DFT results

DFT-LDA gives La3PSe2(001) in No. 71 (d_slab = 6.4 Å) (remark: doubtful) a work function Φ of 2.92 eV.

HSE gives Mg2La3Pt2AuIn(010) in No. 38 (d_slab = 13.2 Å) a work function Φ of 2.72 eV.

HSE predicts that the (110) surface of Ru4GeSi3 in P4/mmm (6.2 Å film) has a work function Φ of 4.86 eV.

optB88-vdW gives TaSn2(101) in No. 140 (d_slab = 4.3 Å) (remark: doubtful: the cells may differ in a second way, such as a distortion that only some of them made, so their differences needn't come from the stated change) a work function Φ of 4.53 eV.

vdW-DF3-opt1 predicts that Ta4MoCr(110) in No. 123 (d_slab = 11.2 Å) has a work function Φ of 4.81 eV.

GGA-PBEsol predicts that Hg3STe2(010) in No. 44 (d_slab = 20.1 Å) has a work function Φ of 4.90 eV.

GGA-PBEsol gives HfV2B6(10-10) in No. 191 (d_slab = 4.6 Å) a work function Φ of 5.39 eV.

HSE predicts that SrCaSb(100) in No. 139 (d_slab = 7.2 Å) (remark: doubtful) has a work function Φ of 2.87 eV.

HSE12s predicts that the (10-10) surface of V3Mo3Si2 in R32 (9.7 Å film) has a work function Φ of 4.12 eV.

rVV10 gives Pt2Ni(001) in No. 139 (d_slab = 22.0 Å) a work function Φ of 5.78 eV.

HSE03 gives CaPdIn2(001) in No. 63 (d_slab = 15.5 Å) a work function Φ of 4.06 eV.

r2SCAN+SOC gives Ti3WRu4(11-20) in No. 166 (d_slab = 10.8 Å) a work function Φ of 4.60 eV.

GGA-PBEsol gives Pt4PdZn5(110) in No. 123 (d_slab = 6.0 Å) a work function Φ of 4.84 eV.

GGA-PBEsol gives Sc2NiGa(110) in No. 123 (d_slab = 6.8 Å) a work function Φ of 3.85 eV.

GGA-PBEsol predicts that Rh5Pt4(001) in No. 139 (d_slab = 5.8 Å) has a work function Φ of 5.39 eV.

r2SCAN+D3(BJ)-ATM gives the (001) surface of Ti5VGa6 in Immm (5.8 Å film) a work function Φ of 4.16 eV.

r²SCAN predicts that a (001) film of Mg2Pd4Sn3 (about 9 Å thick ({0001} on the underlying hexagonal axes), with Ga for the outermost Sn) has a work function Φ of 4.69 eV.

r²SCAN predicts that the (10-10) surface of Mg6PtGa2 in P-62m (6.7 Å film) has a work function Φ of 4.10 eV.

vdW-DF-cx predicts that the (010) surface of Ba3LaO4 in C2/m (5.7 Å film) has a work function Φ of 0.62 eV.

HSEsol gives Mn2Ni4Zn3(100) in No. 12 (d_slab = 11.2 Å) a work function Φ of 3.91 eV.

r2SCAN+D3(BJ) predicts that a 2D sheet of NbVS5 in No. 11 (layer number N = 1) has a work function Φ of 4.94 eV.

HISS gives a 2D sheet of OsO2Cl2 in No. 139 (2-layer) (remark: doubtful: this k-mesh is coarse for a metal) a work function Φ of 7.49 eV.

r²SCAN predicts that the (100) surface of VCr5 in Cmmm (12.0 Å film) has a work function Φ of 4.86 eV.

GGA-PBEsol predicts that HfTiNbPd(110) in No. 99 (d_slab = 6.9 Å) has a work function Φ of 4.26 eV.

MS-B86bl predicts that anti-CdCl2-type yttrium hypocarbide(10-11) (d_slab = 9.1 Å) has a work function Φ of 2.73 eV. When Y2C (R-3m) is measured, the work function is 2.9 eV (polycrystal, photoelectron spectroscopy).

HSE gives a (11-20) film of ScInAl (about 14 Å thick, with Cd for the outermost Al) a work function Φ of 4.36 eV.

HISS gives Zr3NbN4(11-20) in No. 166 (d_slab = 8.0 Å) a work function Φ of 2.82 eV.

rev-vdW-DF2+U gives the (100) surface of rutile CrO2 in P42/mnm (8.8 Å film) a work function Φ of 7.01 eV.

GGA-PBEsol gives the (110) surface of TiTa2C2 in C2/c (13.3 Å film) a work function Φ of 3.86 eV.

HSE gives a (110) slab of AuAg6Zn2 (approximately 11 Å thick, indexed in the ordered unit cell, with Cu on the outermost Ag sites) (remark: doubtful: the cells may differ in a second way, such as a distortion that only some of them made, so their differences needn't come from the stated change) a work function Φ of 4.42 eV.

r²SCAN predicts that CrCo4(001) in No. 87 (d_slab = 6.9 Å) (remark: doubtful: the cells may be in different spin or electronic states, so their differences needn't come from the stated change) has a work function Φ of 4.23 eV.

rMS-RPBEl predicts that the (100) surface of SrScIn in P4/nmm (7.4 Å film) has a work function Φ of 3.11 eV.